Computed values

CuAu-I ordered In0.5Ga0.5As [P-4m2] / PBEsol+D3(BJ) / volume 24.7 Å³/atom
zincblende gallium bismuthide / revPBE / volume 34.3 Å³/atom
monoclinic NbV2TiO8 [Pm], +1% isotropic strain within the (010) plane / GGA-PBEsol / volume 17.0 Å³/atom
PbGeSe2 [P4mm] / r2SCAN+rVV10 / volume 26.2 Å³/atom
Ge2SiN4 [I-42d], -2.25% biaxial strain in the (100) plane / DFT-LDA / volume 10.2 Å³/atom
K2PdCl4 [P4/mmm], +1.5% biaxial strain in the (001) plane / rev-vdW-DF2 / volume 29.2 Å³/atom; vs experiment: unstrained K2PdCl4 (P4/mmm): volume 28.77 Å³/atom (diffraction)
tetragonal ZrGeTe [P4/nmm] / DFT-LDA / volume 21.0 Å³/atom; vs experiment: volume 21.42 Å³/atom (diffraction)
tetragonal Pb3MgO4 [I4mm], +0.75% isotropic strain within the (001) plane / DFT-LDA / volume 18.0 Å³/atom
rhombohedral Sc2BiLuO6 [R32] / GGA-PBE / volume 13.0 Å³/atom
monoclinic ordered Hf0.5Ti0.5O2 [Pc] / SevenNet-l3i5 (machine-learned potential) / volume 11.0 Å³/atom
WC-type tantalum nitride, under 3 GPa pressure / DFT-LDA / volume 10.3 Å³/atom; vs experiment: TaN (P-6m2) at ambient pressure: volume 10.78 Å³/atom (diffraction)
monoclinic ordered CaCd0.5Zn0.5O2 [Cm] / GGA-PBE / volume 15.6 Å³/atom
triclinic ordered ScIn0.5Ga0.5O3 [P1], P1 ordered phase, 57% dissimilar pairs / SevenNet-0 (machine-learned potential) / volume 12.4 Å³/atom
MnFe4 [I4/mmm] / CHGNet 0.3.0 (machine-learned potential) / volume 10.7 Å³/atom
tetragonal NbTiPb2O6 [P4/mmm], -4.5% uniaxial deformation along [110] / GGA-PBEsol / volume 12.5 Å³/atom
beta-Sn [I41/amd] / DFT-LDA / volume 26.0 Å³/atom; vs experiment: volume 27.06 Å³/atom (298 K, diffraction)
ZrSiC2 [P63mc], +2% biaxial strain in the (0001) plane / GGA-PBEsol / volume 13.5 Å³/atom
trigonal SnPdNiAu [P3m1] / PET-OMat-S (machine-learned potential) / volume 18.6 Å³/atom
AlB2-type yttrium diboride, +1.5% uniaxial deformation along [1-100] / GGA-PBEsol / volume 11.9 Å³/atom; vs experiment: unstrained YB2 (P6/mmm): volume 11.98 Å³/atom (diffraction)
NbSe2F [Amm2] / GGA-PBEsol / volume 26.6 Å³/atom
Fe2PtNi [P4mm], +3% uniaxial strain along [001] / GGA-PBEsol / volume 12.3 Å³/atom
rhombohedral VTiCN [R3m] / r²SCAN / volume 9.3 Å³/atom
orthorhombic TiSnMg2O6 [Pmm2] / r²SCAN / volume 13.1 Å³/atom
triclinic PbGeSi2N4O2 [P1] / MACE-MPA-0 (machine-learned potential) / volume 14.5 Å³/atom
monoclinic ordered Ga0.75Al0.25P0.75As0.25 [Cm], +1% isotropic strain within the (001) plane / PET-OMat-S+D3(BJ) (machine-learned potential) / volume 21.1 Å³/atom
trigonal ordered Si0.5Ge0.5 [P3m1], +3% isotropic strain within the (11-20) plane / GFN1-xTB (tight binding) / volume 24.1 Å³/atom
rhombohedral ordered Ta0.5Nb0.5C [R-3m] / optB88-vdW / volume 11.4 Å³/atom
hcp rhodium [P6_3/mmc] / PW91 / volume 14.2 Å³/atom; vs experiment: Rh (Fm-3m): volume 13.75 Å³/atom (diffraction)
rhombohedral ordered In0.5Ga1.5O3 [R3], +2.4% uniaxial deformation along [0001] / GFN1-xTB (tight binding) / volume 11.2 Å³/atom
trigonal Si2CGe [P3m1], +1% isotropic strain within the (0001) plane / PET-OMAD-S (machine-learned potential) / volume 15.8 Å³/atom
tetragonal AlLaSe3 [I-4m2] / GGA-PBE / volume 30.2 Å³/atom
Mn2Ti Laves phase / DFT-LDA / volume 11.8 Å³/atom; vs experiment: volume 13.27 Å³/atom (diffraction)